Calculated properties

At the PBEsol level, CuFe5Se6 (P-3m1) shows a cell volume per atom of 15 Å3/atom.

According to PBE, ordered Sn$_{0.0625}$Si$_{0.4375}$Ge$_{0.5}$ (P$\bar{4}$m2, tetragonal) (at p = 4 GPa) has a cell volume per atom of 22 Å3/atom.

At the PET-OMat-S (machine-learned potential) level, TiNbAlC (P-3m1) (-4.5% uniaxial strain along [0001]) shows a cell volume per atom of 14 Å3/atom.

According to MACE-MPA-0 (machine-learned potential), ordered Pt$_2$In$_{0.5}$Ga$_{0.5}$ (P$\bar{6}$m2, hexagonal) has a cell volume per atom of 16 Å3/atom.

At the r2SCAN level, ordered In$_{0.25}$Ga$_{0.5}$Al$_{0.25}$P (R3m, rhombohedral) shows a cell volume per atom of 22 Å3/atom.

According to PBE, ordered Ca$_3$Si$_{0.5}$Ge$_{0.5}$O (Imm2, orthorhombic) has a cell volume per atom of 21 Å3/atom.

Experimentally, NaTl (Fd-3m) has a volume of 25.97 Å³/atom (diffraction). At the PET-MAD-S 1.6 (machine-learned potential) level, Zintl phase NaTl shows a cell volume per atom of 26 Å3/atom.

When unstrained NiFe (P4/mmm) is measured, the volume is 11.49 Å³/atom (diffraction). At the MEAM (force field) level, NiFe (Cm, monoclinic) (+2% (001) biaxial strain) shows a cell volume per atom of 12 Å3/atom.

According to PBE+U, Cu$_2$Cr$_3$NbO$_8$ (P6$_3$mc, hexagonal) has a cell volume per atom of 11 Å3/atom.

At the vdW-DF-cx level, ordered Hf$_{0.5}$Ti$_{0.5}$Si (Cmmm, orthorhombic) shows a cell volume per atom of 16 Å3/atom.

In the lab, unstrained BaAlGeH (P3m1) shows a volume of 21.32 Å³/atom (300 K, diffraction). According to r2SCAN, BaAlGeH (P3m1) (-1.5% uniaxial strain along [0001]) has a cell volume per atom of 21 Å3/atom.

Experiment gives unstrained BaTiO3 (Pm-3m) a volume of 12.89 Å³/atom (diffraction). At the rigid-ion Morse (force field) level, cubic BaTiO$_3$ (Pm$\bar{3}$m, cubic) ([001] axis strained uniaxially by +3%) shows a cell volume per atom of 13 Å3/atom.